DFT results

Crystal  Space group  Case  Method  Remark  Formation energy from the elements [eV per atom]  experiment
HfNiGe  F-43m  -  r²SCAN  -  -0.8  -
BaAl2TiO6  Imm2  -  GGA-PBE  -  -2.7  -
wurtzite GaP  P63mc  -  GGA-PBE  -  -0.4  GaP (zincblende, F-43m): formation enthalpy -100.2 kJ/mol (298 K)
TaReS4  P-6m2  -  PBE+D3(BJ)  -  -0.8  -
Ti2CoCu  P4/mmm  -  GGA-PBEsol  -  -0.2  -
half-Heusler HfNiSi  -  -  GGA-PBE  -  -0.8  -
Sr2InVO6  P4/mmm  -  AM05  doubtful: it includes the strain energy of another functional's geometry  -2.4  -
alpha-MnTe  P63/mmc  -  GGA-PBE  not the ground state; doubtful  -0.1  formation enthalpy -26.2 kcal/mol (298 K, vaporisation measurements)
Ta2Nb2AsP3  C2  -  GGA-PBEsol  -  -1.0  -
TaSSe  R3m  -  PBE+D3(BJ)  -  -1.0  -
KTlBr2  P-3m1  -  LDA  -  -1.4  -
Li2Ni3NbO8  P63mc  -  PBE+U  -  -1.8  -
Cd2HgZnTe4  Cm  -  PET-OMat-S (machine-learned potential)  -  -0.3  -
PbNbO3  Pm-3m  -  GGA-PBEsol  -  -2.1  -
CdCl2  R-3m  -  PBE+D3  doubtful: it includes the strain energy of another functional's geometry  -1.2  formation enthalpy -391.5 kJ/mol (298 K)
Ti2NbVS8  Pmmm  -  LDA  -  -1.3  -
beta-Si3N4  -  initial space group P63/m  vdW-DF-cx  doubtful: it includes the strain energy of another functional's geometry  -1.3  formation enthalpy -828 kJ/mol (powder, 298.15 K, fluorine combustion calorimetry)
Pb2CGe  P-4m2  -  PET-OMAD-S (machine-learned potential)  -  1.0  -
BAlAs2  P3m1  -  GGA-PBE  -  0.0  -
CrTa2CN2  Imm2  -  GGA-PBEsol  -  -0.8  -
NbP  I41md  -  PET-OMat-S (machine-learned potential)  -  -1.0  -
AgCuSn2  Pmma  -  GGA-PBEsol  -  0.0  -
BiInO2Te  I4mm  -  r²SCAN  -  -1.0  -
Co3NiCu3In  P-6m2  -  LAK  doubtful: it includes the strain energy of another functional's geometry  0.2  -